Simulation summary

Experiment gives unstrained ZnCO3 (R-3c) a density of 4.4 g/cm³ (298 K). Experiment gives unstrained ZnCO3 (smithsonite, R-3c) a = 4.66, c = 14.99 Å. GGA-PBE predicts that calcite-type zinc(II) carbonate ((10$\bar{1}$0) biaxial strain, ε = -1%) has a lattice parameter c of 15.13 Å, a density of 4.303 g cm⁻³, a nearest-neighbor distance averaged over all atoms of 1.459 Å, a smallest first-neighbour distance of zinc of 2.117 Å and a maximum first-shell Zn–neighbour separation r$_{max}$ of 2.153 Å.
GGA-PBE gives HgKRbO$_2$ [I4mm] (-2.4% uniaxial deformation along [001]) (remark: without LO-TO splitting) a highest-frequency Γ mode without LO–TO splitting of 608 cm^-1.
r²SCAN predicts that V$_4$HfN$_5$ [I4/m] has a calculated band gap of 0.00 eV.
AM05 predicts that LaTeCl [P4/nmm] has an effective mass of electrons of 0.40 m_e.
GGA-PBE predicts that TaCrN$_2$ [P4/mmm] (spin-paired calculation) has a cell parameter a of 3.033 Å, a lattice parameter c of 4.238 Å, a density of 11.12 g cm⁻³ and a nearest-neighbor distance averaged over all atoms of 2.119 Å.
PBE+U predicts that Rb2NaV3F12 [R-3m] has a largest local magnetic moment (spin contribution) of 1.900 μB.
WC predicts that paraelectric LN ((0001) biaxial strain, ε = +1.5%) has an elastic strain energy of 3.871 meV/atom and an average in-plane stress (tensile positive) of 3.842 GPa.
GGA-PBE gives Ru$_5$W$_2$Ta$_3$ [P2/m] a DOS within ~0.2 eV of E$_F$ of 0.629 states/eV per atom.
Experimentally, unstrained Fe0.5Ni0.5 (alloy, Fm-3m) has a saturation moment per atom of 1.56 μB (single crystal, 300 K, disordered, volume magnetization). GGA-PBEsol predicts that FeNi [R$\bar{3}$m] (+1% uniaxial deformation along [11$\bar{2}$0]) has a magnetic moment of 1.54 μB per atom.
PET-OMat-S (machine-learned potential) gives a 2D form of GaInSSe (remark: without LO-TO splitting) a highest-frequency Γ mode without LO–TO splitting of 288 cm^-1.
PET-MAD-S 1.6 (machine-learned potential) predicts that Ag$_3$LiCl$_4$ [C2/m] has a mean atomic volume of 20.4 A^3/atom.
optB86b-vdW predicts that Nb$_3$Ta$_2$C$_5$ [P$\bar{6}$m2] (remark: doubtful: it includes the strain energy of another functional's geometry) has a ΔE$_f$ of -0.25 eV atom⁻¹.
LDA predicts that CsCl-type RuSc ((111) biaxial strain, ε = +1%) has a softest optical mode frequency at q = 0 (negative if unstable) of 221.0 cm^-1.
r²SCAN predicts that Zn$_3$MgCa$_2$O$_6$ [R3] has a calculated minimum direct band gap of 2.182 eV.
PET-MAD-S 1.6 (machine-learned potential) gives InCaLiF$_6$ [P$\bar{3}$1c] a B$_0$ of 62 GPa.
LDA gives VMn [Pm$\bar{3}$m] a B$_0$ of 286 GPa.
PBE+D3(BJ) predicts that MoW$_3$S$_7$Se [P3m1] ((0001) biaxial strain, ε = +2%) has a calculated band gap of 0.17 eV.
GGA-PBEsol predicts that orthorhombic-I zirconium oxide has a relative energy (fluorite-type polymorph taken as zero) of -38.76 meV/atom.
GGA-PBE gives copper(II) oxide [P4$_2$/mmc] (at p = 8 GPa) a DOS within ~0.2 eV of E$_F$ of 0.569 states/eV per atom and an average Fermi velocity of 2.902 10⁵ m/s.
PET-MAD-S 1.6+D3(BJ) (machine-learned potential) gives PbSi$_2$C$_3$ [Imm2] (+0.8% uniaxial deformation along [010]) an elastic strain energy of 0.856 meV/atom and a uniaxial stress (+ tensile, − compressive) of 2.729 GPa.
r²SCAN gives a sheet of VOBr (+0.75% biaxial strain in its plane) a nearest-neighbor distance averaged over all atoms of 2.161 Å, a distance between the outermost atomic planes of 5.462 Å, a smallest first-neighbour distance of vanadium of 1.978 Å and a maximum first-shell V–neighbour separation r$_{max}$ of 2.114 Å.
SCAN gives wurtzite zinc(II) sulfide ((0001) biaxial strain, ε = -1.5%) an elastic strain energy of 5.338 meV/atom and an average in-plane stress (tensile positive) of -2.631 GPa.
PET-OMat-S+D3(BJ) (machine-learned potential) gives Zr$_2$S$_3$Se [P3m1] a softest optical mode frequency at q = 0 (negative if unstable) of 33.70 cm^-1.
r²SCAN predicts that HfMoC$_2$ [P$\bar{3}$m1] has a DOS within ~0.2 eV of E$_F$ of 0.285 states/eV per atom and an average Fermi velocity of 3.920 10⁵ m/s.
Experiment gives Au2CaSi2 (I4/mmm) a = 4.32, c = 10.02 Å (diffraction). GGA-PBE gives Au$_2$CaSi$_2$ [I4/mmm] a density of 8.444 g cm⁻³, a nearest-neighbor distance averaged over all atoms of 2.621 Å, a cell parameter a of 4.379 Å, a lattice parameter c of 10.05 Å and an average of the 16 shortest interatomic distances from the Ca site of 3.321 Å.
r²SCAN gives Pt$_3$La$_3$As$_4$ [I$\bar{4}$3d] a mean atomic volume of 22.6 A^3/atom.
LDA predicts that tetragonal lanthanum orthovanadate ((100) biaxial strain, ε = +3%) has an elastic strain energy of 23.63 meV/atom and an average in-plane stress (tensile positive) of 8.035 GPa.
GGA-PBEsol gives TaY$_2$AsO$_8$ [Cm] ((100) biaxial strain, ε = -2%) a calculated band gap of 2.57 eV.
RPBE gives GeSiCSn [Pmm2] (at p = 5 GPa) a DOS within ~0.2 eV of E$_F$ of 0.287 states/eV per atom and an average Fermi velocity of 8.225 10⁵ m/s.
revPBE gives NbZrHfN$_3$ [Imm2] ((100) biaxial strain, ε = +0.75%) a DOS within ~0.2 eV of E$_F$ of 0.344 states/eV per atom, an elastic strain energy of 2.154 meV/atom and an average in-plane stress (tensile positive) of 3.584 GPa.
Experimentally, GaP0.5As0.5 (alloy, F-43m) has a smallest direct gap of 2.04 eV (polycrystal, 1e+17 carriers per cm³, 300 K, electroreflectance). PBE0@PBE predicts that Ga2PAs [P3m1] has a calculated minimum direct band gap of 2.297 eV.
As measured, BaO (NaCl type, Fm-3m) at ambient pressure has a smallest direct gap of 3.98 eV (single crystal, 2 K, direct gap at X point). r²SCAN predicts that rock-salt BaO [Fm-3m] (at 1 GPa) has a calculated minimum direct band gap of 2.345 eV.